First-principles data

[r²SCAN] Rb₂SiF₆(110) surface (space group Fm-3m), 9.1 Å thick film: computed lowest direct band-gap energy E_dir = 7.631 eV
[DFT-LDA] CaMgS₂(10-10) surface (space group R-3m), 4.5 Å thick film: computed lowest direct band-gap energy E_dir = 2.339 eV
[revTPSS] CsCNS(100) surface (space group Pnma), 11.9 Å thick film: computed lowest direct band-gap energy E_dir = 4.542 eV
[HSE] BaAg₂TiS₄(010) surface (space group I222), 10.5 Å thick film: computed lowest direct band-gap energy E_dir = 1.746 eV
[r²SCAN] ordered In₀.₈Ga₀.₂P(11-20) surface (space group R3m), 4.1 Å thick film: computed lowest direct band-gap energy E_dir = 2.331 eV; vs experiment: bulk In0.8Ga0.2P (alloy, F-43m): band gap 1.54 eV (single crystal, 300 K, direct, absorption)
[HSE03] GaInAsBi(11-20) surface (space group P3m1), 6.5 Å thick film: computed lowest direct band-gap energy E_dir = 1.234 eV
[HSE] ordered Sn₀.₂₅Si₀.₇₅(11-20) surface (space group P3m1), H-terminated 4.0 Å slab: computed lowest direct band-gap energy E_dir = 3.888 eV
[GGA-PBE] orthorhombic ZnSiN₂(010) surface, 9.5 Å thick film: computed lowest direct band-gap energy E_dir = 2.596 eV
[HSE06@PBE] ordered GaTe₀.₅Se₀.₅ (space group P3m1), two-dimensional crystal, 2-layer-thick film: computed lowest direct band-gap energy E_dir = 1.672 eV; vs experiment: GaTe0.5Se0.5 (alloy, monoclinic, C2/m): band gap 1.8 eV (nanostructure, photoluminescence)
[LDA (VWN)] YCl₃ (space group C2/m), two-dimensional crystal, layer number N = 1: computed lowest direct band-gap energy E_dir = 4.827 eV
[GGA-PBE] ScAlO3 (space group R3c), (11-20) surface, 5.0 Å film: computed lowest direct band-gap energy E_dir = 4.062 eV
[GGA-PBEsol] InGa₂P₂As(010) surface (space group Cm), 4.0 Å thick film: computed lowest direct band-gap energy E_dir = 1.814 eV
[HSE] InGa2SbAs2 (space group P3m1), (11-20) surface, 8.6 Å film: computed lowest direct band-gap energy E_dir = 1.448 eV
[GGA-PBEsol] β-Ge3N4 (space group P63/m), (0001) surface, 7.8 Å film: computed lowest direct band-gap energy E_dir = 0.635 eV
[HSE06@PBE] Ga₃Al₃As₂PSb₃(10-10) surface (space group P31m), 12.5 Å thick film: computed lowest direct band-gap energy E_dir = 1.663 eV
[HSE] InAl₃AsBi₃(010) surface (space group Cm), 8.9 Å thick film: computed lowest direct band-gap energy E_dir = 1.410 eV
[HSE06@PBE] CaBiS₂F (space group P4/nmm), two-dimensional crystal, layer number N = 1: computed lowest direct band-gap energy E_dir = 1.153 eV
[HSE06@PBE] BiSi₂TaO₈(100) surface (space group I-4m2), 6.9 Å thick film: computed lowest direct band-gap energy E_dir = 4.236 eV
[HSE06@PBE] ordered MgS₀.₅Se₀.₅ (space group P4/mmm): computed lowest direct band-gap energy E_dir = 3.241 eV
[PBEsol+U] ordered Mg₀.₅Zn₀.₅O(110) surface (space group P4/mmm), 8.6 Å thick film: computed lowest direct band-gap energy E_dir = 2.519 eV; vs experiment: Mg0.5Zn0.5O (alloy, P63mc): band gap 4.5 eV (film)
[DFT-LDA] SnSSe (space group P3m1), two-dimensional crystal, layer number N = 1: computed lowest direct band-gap energy E_dir = 1.226 eV
[DFT-LDA] ScGa₃C₃(11-20) surface (space group P-6m2), 6.9 Å thick film: computed lowest direct band-gap energy E_dir = 0.497 eV
[r²SCAN+D3(BJ)-ATM] RbO₃Br (space group R3m): computed lowest direct band-gap energy E_dir = 4.330 eV
[DFT-LDA] CdGeI4 (space group Pm), sheet, 2 layers: computed lowest direct band-gap energy E_dir = 2.237 eV